Computed values

InAlO₃ in #155, uniaxial strain ε = +0.75% along [1-100]; LDA; electron band mass: 0.27 m₀
NaNbSeS in P-6m2, -2.25% uniaxial strain along [0001]; LDA; hole conductivity effective mass (directional harmonic mean): 0.615 m₀; total energy per atom referenced to zero strain: 3.864 meV per atom; uniaxial normal stress (compression negative): -2.842 GPa
W4S7Se in P3m1; PBE+D3(BJ); cell volume per atom: 17.7 A^3/atom
Pt₄NiGe₅ in #156; SevenNet-l3i5 (machine-learned potential) (remark: without LO-TO splitting); top zone-centre optical mode: 231 cm⁻¹
Nb₂O₅ in #55, (010) biaxial strain, ε = +1.5%; PBE; cell volume per atom: 18.2 A^3/atom; vs lab value: unstrained Nb2O5 (C2/c): volume = 11.91 Å³/atom (diffraction)
IrPtSi₂ in #31, uniaxial strain ε = -1.5% along [010]; PBEsol; cell volume per atom: 14.4 A^3/atom
CoAuSn₂ in #164; PBE; Debye temperature from elastic constants: 246.6 K
ordered Sn₁.₅Ge₀.₅C in #156; SCAN; near-Fermi-level density of states (DOS, window half-width ≈ 0.2 eV): 0.172 states/eV per atom
ordered W₀.₅Mo₀.₅Al₅ in #149, [11-20] axis strained by -1.5%, remaining dimensions unchanged; PBE; mean nearest-neighbour distance: 2.747 Å; shortest Mo–neighbor distance in the first coordination shell: 2.742 Å; maximum distance from Mo to its first-shell neighbors: 2.842 Å
3C-SiC, (001) biaxial strain, ε = +2%; Tersoff (force field) (remark: without LO-TO splitting); top zone-centre optical mode: 962 cm⁻¹; vs lab value: unstrained SiC (3C (zinc blende), F-43m): highest zone-centre phonon = 797.5 cm⁻¹ (292 K, FTIR reflectance)
Mg₂Pb₃As₃ in #99; PBEsol; cell volume per atom: 23.6 A^3/atom
NbWS₄, 2D sheet, isotropic in-plane strain of +1.6%; PBEsol; lowest zone-centre optic mode frequency (negative when imaginary): 130.2 cm⁻¹